DFT results

Within r²SCAN+rVV10, CsFeS2 (Immm) is found to have a V/N of 28.3 Å³/atom. Experimentally, it has a volume of 28.79 Å³/atom (diffraction).
Within r²SCAN+rVV10, AlBa4Bi4 (#137) is found to have a V/N of 41.4 Å³/atom.
Ag6Ba2La (#191) was studied in DFT (r2SCAN), where its V/N equals 27.8 Å³/atom.
Hf3Mg (#139) was studied in DFT (r2SCAN), where its V/N equals 21.6 Å³/atom.